Computed values

Calculations on tetragonal PbTiO3 [#99] (+4.5% biaxial strain parallel to (110)) with PBEsol yield a volume of 13.6 Å³ per atom. When unstrained PbTiO3 (P4mm) is measured, the volume is 12.68 Å³/atom (298 K, diffraction).